DFT results

inverse perovskite Sc3InN / PBEsol / lattice constant a: 4.416 Å / density: 5.086 g/cm³ / mean distance to the nearest neighbour: 2.391 Å [measured: a = 4.45 Å (powder)]
KNa2ZnH5 [Immm] / r2SCAN / lattice constant a: 3.650 Å / lattice constant b: 5.780 Å / lattice constant c: 10.98 Å / density: 2.229 g/cm³ / mean distance to the nearest neighbour: 2.072 Å / shortest distance from K to its first shell of neighbours: 2.782 Å
rhombohedral ordered MgSe0.5Te0.5 [R-3m], -1.6% biaxial strain in the (0001) plane / r2SCAN / lattice constant a: 3.972 Å / lattice constant c: 19.97 Å / density: 4.659 g/cm³ / mean distance to the nearest neighbour: 2.802 Å / shortest distance from Mg to its first shell of neighbours: 2.769 Å / longest distance from Mg to its first shell of neighbours: 2.901 Å
cubic calcium platinum oxide Ca6PtO8 [Fm-3m] / r2SCAN / lattice constant a: 9.444 Å / density: 4.444 g/cm³ / mean distance to the nearest neighbour: 2.232 Å
Heusler TiCo2Al [Fm-3m] / r2SCAN / lattice constant a: 5.799 Å / density: 6.563 g/cm³ / mean distance to the nearest neighbour: 2.511 Å / shortest distance from Co to its first shell of neighbours: 2.511 Å / longest distance from Co to its first shell of neighbours: 2.511 Å [measured: a = 5.847 Å (L2_1 (Heusler))]
monoclinic Cd2Hg2SeS2Te [Pm], -1% uniaxial strain along [010] / r2SCAN / lattice constant a: 7.095 Å / lattice constant b: 4.300 Å / lattice constant c: 7.529 Å / density: 6.482 g/cm³ / mean distance to the nearest neighbour: 2.608 Å / shortest distance from Te to its first shell of neighbours: 2.787 Å
YAu5 [F-43m] / r2SCAN / lattice constant a: 7.758 Å / density: 15.28 g/cm³ / mean distance to the nearest neighbour: 2.896 Å
rhombohedral magnesium cadmium zinc telluride MgCd2Zn2Te5 [R3m] / HSE06 / lattice constant a: 4.503 Å / lattice constant c: 55.47 Å / density: 5.206 g/cm³ / mean distance to the nearest neighbour: 2.729 Å
tetragonal intermetallic TaPt6Al [P4/mmm] / r2SCAN / lattice constant a: 3.943 Å / lattice constant c: 7.832 Å / density: 18.80 g/cm³ / mean distance to the nearest neighbour: 2.773 Å
orthorhombic ordered In0.25Al0.75N [Amm2] / r2SCAN / lattice constant a: 3.192 Å / lattice constant b: 6.420 Å / lattice constant c: 9.076 Å / density: 4.495 g/cm³ / mean distance to the nearest neighbour: 1.917 Å / shortest distance from Al to its first shell of neighbours: 1.852 Å
tetragonal Hg2GeTe4 [I-4] / HSE06 / lattice constant a: 6.161 Å / lattice constant c: 12.34 Å / density: 6.976 g/cm³ / mean distance to the nearest neighbour: 2.677 Å
orthorhombic gallium aluminum nitride GaAl2N3 [Imm2], at 12 GPa / r2SCAN / lattice constant a: 3.068 Å / lattice constant b: 9.201 Å / lattice constant c: 4.333 Å / density: 4.499 g/cm³ / mean distance to the nearest neighbour: 1.864 Å / shortest distance from N to its first shell of neighbours: 1.852 Å
tetragonal intermetallic Sc2AgIn [P4/mmm], at 1 GPa / r2SCAN / lattice constant a: 3.402 Å / lattice constant c: 7.232 Å / density: 6.200 g/cm³ / mean distance to the nearest neighbour: 2.978 Å / mean distance from the Ag site to its 8 nearest neighbours: 2.946 Å
K2PCl5 [I4mm] / r2SCAN / lattice constant a: 7.271 Å / lattice constant c: 8.507 Å / density: 2.115 g/cm³ / mean distance to the nearest neighbour: 2.562 Å
rhombohedral LaZnPO [R-3m] / HSE06 / lattice constant a: 4.034 Å / lattice constant c: 31.52 Å / density: 5.635 g/cm³ / mean distance to the nearest neighbour: 2.421 Å / shortest distance from Zn to its first shell of neighbours: 2.432 Å / longest distance from Zn to its first shell of neighbours: 2.543 Å
monoclinic BaIn2TeSe3 [C2], -2% biaxial strain in the (100) plane / r2SCAN / lattice constant a: 6.895 Å / lattice constant b: 11.49 Å / lattice constant c: 6.510 Å / density: 5.305 g/cm³ / mean distance to the nearest neighbour: 2.746 Å / shortest distance from Ba to its first shell of neighbours: 3.362 Å
monoclinic potassium calcium tin sulfide K2CaSn2S4 [C2/m], +2.4% biaxial strain in the (100) plane / PBEsol / lattice constant a: 15.97 Å / lattice constant b: 4.128 Å / lattice constant c: 10.52 Å / density: 2.928 g/cm³ / mean distance to the nearest neighbour: 2.699 Å / shortest distance from S to its first shell of neighbours: 2.474 Å
hexagonal intermetallic MoRu2 [P-6m2] / PBEsol / lattice constant a: 2.722 Å / lattice constant c: 13.06 Å / density: 11.81 g/cm³ / mean distance to the nearest neighbour: 2.672 Å
trigonal rubidium indium molybdenum oxide RbInMo2O8 [P-3m1] / HSE06 / lattice constant a: 5.855 Å / lattice constant c: 7.814 Å / density: 3.723 g/cm³ / mean distance to the nearest neighbour: 1.890 Å [measured: a = 5.817, c = 7.623 Å (diffraction)]
tetragonal intermetallic VMnAl [I4mm] / r2SCAN / lattice constant a: 2.943 Å / lattice constant c: 8.735 Å / density: 5.832 g/cm³ / mean distance to the nearest neighbour: 2.449 Å
orthorhombic MgZr3Ir2NiAl2 [Amm2] / r2SCAN / lattice constant a: 3.526 Å / lattice constant b: 12.30 Å / lattice constant c: 7.160 Å / density: 8.507 g/cm³ / mean distance to the nearest neighbour: 2.611 Å
L12 Ni3In / r2SCAN / lattice constant a: 3.698 Å / density: 9.550 g/cm³ / mean distance to the nearest neighbour: 2.615 Å / mean distance from In to its 12 nearest neighbours: 2.615 Å [measured: a = 3.75 Å (powder)]
trigonal In3Al3NP5 [P3m1], at 1.5 GPa / r2SCAN / lattice constant a: 3.893 Å / lattice constant c: 19.16 Å / density: 3.924 g/cm³ / mean distance to the nearest neighbour: 2.328 Å / shortest distance from P to its first shell of neighbours: 2.338 Å / longest distance from P to its first shell of neighbours: 2.551 Å
tetragonal intermetallic TaIr2Cu [I4/mmm], -1.6% biaxial strain in the (001) plane / r2SCAN / lattice constant a: 3.947 Å / lattice constant c: 7.342 Å / density: 18.26 g/cm³ / mean distance to the nearest neighbour: 2.695 Å / shortest distance from Ir to its first shell of neighbours: 2.695 Å / longest distance from Ir to its first shell of neighbours: 2.791 Å